DFT results

PBEsol predicts that triclinic RbScC2S4O2 (P-1, No. 2) has a theoretical electronic band gap of 1.15 eV.
OFR2 predicts that In2MnZnF6 (Fm-3m) (+2% biaxial strain in the (110) plane) has a largest single-site spin moment (m_max) of 4.570 μB.
AFQMC predicts that AlSiS (C2/m) has a cohesive energy per atom of 4.512 eV/atom.
r²SCAN predicts that orthorhombic La2LuZr3Ga4 (C222, No. 21) has an atomic volume of 24.3 Å³ per atom.
HSE06 gives orthorhombic CsKAgSb (Ama2, No. 40) a theoretical electronic band gap of 1.71 eV.
In experiments on AgInTe2 (chalcopyrite, I-42d) at ambient pressure, the band gap is 0.95 eV (thermal gap at 0 K). HISS predicts that chalcopyrite AgInTe2 (at 2 gigapascals) has a theoretical electronic band gap of 1.49 eV.
rSCAN gives monoclinic NaAlSe2S (Cm, No. 8) (at the lattice parameters of NaTlSe2S) a theoretical smallest direct gap of 0.814 eV.
PBEsol predicts that tetragonal Ba2HFI2 (P-4m2, No. 115) (remark: without LO-TO splitting) has a highest phonon wavenumber at q = 0 (without LO–TO splitting) of 760 cm-1.
PBEsol+DMFT predicts that cubic CrMn2Ni (Fm-3m, No. 225) (+1.2% (001) biaxial strain) has a largest paramagnetic-state d-shell local moment at long times of 1.846 μB, a maximum equal-time d-shell moment of 2.659 μB and a quasi-particle mass in units of the bare band mass of 3.235.
PET-MAD-S 1.6 (machine-learned potential) predicts that matlockite-type BaFCl (P4/nmm) (+1.2% shear strain between [001] and [110]) has a strain-induced change in total energy of 0.231 meV per atom and a shear stress of 0.249 GPa.
rVV10 predicts that tetragonal CdGeSe2 (P4/mmm, No. 123) has a density of states N(E) averaged over approximately EF ± 0.2 eV of 0.139 states/eV per atom.
PBEsol gives monoclinic CsKAg2O4 (C2, No. 5) (-1% (001) biaxial strain) (remark: without LO-TO splitting) a highest phonon wavenumber at q = 0 (without LO–TO splitting) of 589 cm-1.
r²SCAN predicts that trigonal PdPt2In3 (P-3m1, No. 164) has a formation energy of -0.52 eV/atom.
PBEsol gives cubic Fr2TlInI6 (Fm-3m, No. 225) a bulk modulus B of 15 GPa.
Measurements on LuVO4 (I41/amd) find a volume of 12.80 Å³/atom (298 K, diffraction). PET-OMAD-S (machine-learned potential) gives zircon-type LuVO4 (I41/amd, No. 141) an atomic volume of 12.9 Å³ per atom.
TASK predicts that InGaAlP3 (P3m1) has a CBM effective mass of 0.19 m_0.